Computed values

RhIrCo2Y2 (C2/m) by DFT-PBEsol (remark: not the ground state) -> average volume per atom 15.9 A^3/atom
CaSrGe4O10 (P1) by rigid-ion Morse (force field) (remark: doubtful) -> average volume per atom 12.1 A^3/atom
BiCsSSe (R3m) by DFT-HSE06 -> average volume per atom 32.3 A^3/atom
BiScCa2O6 (P21/c) by DFT-PBEsol -> average volume per atom 12.8 A^3/atom
GaAl2N3 (C2/m) by DFT-HSE06 -> average volume per atom 8.6 A^3/atom
V5S4 (I4/m) by MACE-MPA-0 (machine-learned potential) -> average volume per atom 14.1 A^3/atom [observed: volume 14.47 Å³/atom (diffraction)]
Ba8SrCa3N4Bi4 (I4/mmm) by GAM -> average volume per atom 33.5 A^3/atom
Sc4Te3S9 (Cm) by rev-vdW-DF2 -> average volume per atom 20.4 A^3/atom
TaSiGe (P3112) by mBEEF -> average volume per atom 14.8 A^3/atom
VAgO3 (Im-3) by DFT-r2SCAN -> average volume per atom 10.4 A^3/atom [observed: VAgO3 (C2/c): volume 14.08 Å³/atom (diffraction)]
BiCa (P63/mmc) by MACE-MPA-0 (machine-learned potential) -> average volume per atom 35.6 A^3/atom
SrCaTi2F12 (R-3m) by DFT-r2SCAN -> average volume per atom 12.4 A^3/atom